First-principles data

I8BrCl3 in P1, -1.5% biaxial strain in the (100) plane
functional: r2SCAN+D3(BJ)
average volume per atom: 39.7 Å³ per atom

GaAlAs2Sb4 in Cm
functional: DFT-r2SCAN
average volume per atom: 25.6 Å³ per atom

Sc3LiAl2 in P4/mmm
functional: DFT-r2SCAN
average volume per atom: 20.0 Å³ per atom

Pt6SiGe3 in C2/m, +0.8% uniaxial strain along [100]
functional: DFT-PBEsol
average volume per atom: 15.7 Å³ per atom

Au2GeSe3 in Imm2
functional: PET-MAD-S 1.6 (machine-learned potential)
average volume per atom: 25.0 Å³ per atom

Ti3MoC2N2 in Cmmm
functional: DFT-r2SCAN
average volume per atom: 9.8 Å³ per atom

Hf2SnBi3 in P-4m2
functional: BEEF-vdW
average volume per atom: 26.7 Å³ per atom

CuIn4AlSe8 in P-42m
functional: DFT (LDA)
average volume per atom: 25.9 Å³ per atom

C11b Zr2Pd
functional: DFT-PBEsol
average volume per atom: 19.4 Å³ per atom
measured: volume 19.87 Å³/atom (diffraction)

Rb2SrSnPbSe4 in Cm
functional: vdW-DF3-opt1
average volume per atom: 32.4 Å³ per atom

TlSnBr3 in R3c
functional: PET-OMat-S (machine-learned potential)
average volume per atom: 39.8 Å³ per atom

RbBrF2 in R-3m
functional: PBEsol+D3
average volume per atom: 26.2 Å³ per atom

InAlPAs in Pmm2
functional: DFT-r2SCAN
average volume per atom: 24.2 Å³ per atom

LuHfGe4 in Pm
functional: SevenNet-0 (machine-learned potential)
average volume per atom: 19.2 Å³ per atom

MgHgSe2 in R-3m
functional: DFT-r2SCAN
average volume per atom: 28.2 Å³ per atom

ZrTaPd10 in C2/m
functional: DFT-PBEsol
average volume per atom: 15.1 Å³ per atom